* GeSi₅ [P2/m]: DFT (r2SCAN) (remark: without LO-TO splitting) highest-frequency Γ mode without LO–TO splitting 512 cm-1
* Al₂Ga₂SbBi₃ [Pm]: DFT-PBEsol ΔE_f 0.07 eV atom⁻¹
* SnGeSi₆ [Cm], Cm configuration, 50% heteroatomic pairs: GFN1-xTB (tight binding) energy relative to the ordered P4̄2m structure 13.95 meV/atom
* Nb₂CN [P4/mmm]: PET-OMAD-S (machine-learned potential) energy relative to the ordered P4/nmm structure 5.093 meV/atom
* Zr₃HfO₈ [Amm2]: SevenNet-0 (machine-learned potential) volume per atom 11.6 Å³/atom
* PdO₂ [Fm3̄m]: MACE-MPA-0 (machine-learned potential) volume per atom 10.5 Å³/atom
* AlTlSb₂ [P4̄m2]: DFT (r2SCAN) isotropic shear modulus μ (Hill approximation) 23.35 GPa, Young's modulus E in the Hill approximation 59.62 GPa, stiffness matrix element C11 81.16 GPa, stiffness matrix element C12 20.42 GPa, stiffness matrix element C13 33.30 GPa, stiffness matrix element C33 63.69 GPa
* SiO₂ [P6₄22], +2.4% uniaxial strain parallel to [11̄00]: DFT-PBE strain energy E_s 3.165 meV/atom, σ (uniaxial, tension positive) 3.148 GPa
* BiSbTe₃ [Cc]: DFT-PBE lattice constant a 11.64 Å, length of lattice vector b 8.220 Å, c-axis lattice parameter 7.833 Å, mass density 6.634 g/cm³, average distance from each atom to its closest neighbor 2.939 Å, lattice parameter β (conventional cell) 107.5 degrees
* B2 CoBe: DFT-PBE (remark: without LO-TO splitting) highest-frequency Γ mode without LO–TO splitting 525 cm-1
* Li₃AsO₄ [I4/mmm]: DFT-PBEsol ΔE_f -1.74 eV atom⁻¹ [experiment: Li3AsO4 (Pmn21): formation enthalpy = -1702 kJ/mol (298 K, Barin's thermochemical tables)]
* GeSb₂Te₄ [R3̄m], -0.75% uniaxial strain parallel to [11̄00]: MACE-MPA-0 (machine-learned potential) volume per atom 30.4 Å³/atom
* HfZrSe3Te, sheet, +0.5% biaxial strain in its plane: RPBE (remark: doubtful) WF 4.77 eV
* Ti₂LaNaO₆ [P4/mmm]: DFT (LDA) (remark: doubtful: it includes the strain energy of another functional's geometry) ΔE_f -3.38 eV atom⁻¹
* HgZnSe2 [P3m1]: PET-OMat-S (machine-learned potential) stiffness matrix element C44 17.46 GPa
* GeZn₅O₆ [P3m1]: DFT-PBE effective mass of electrons 0.19 m₀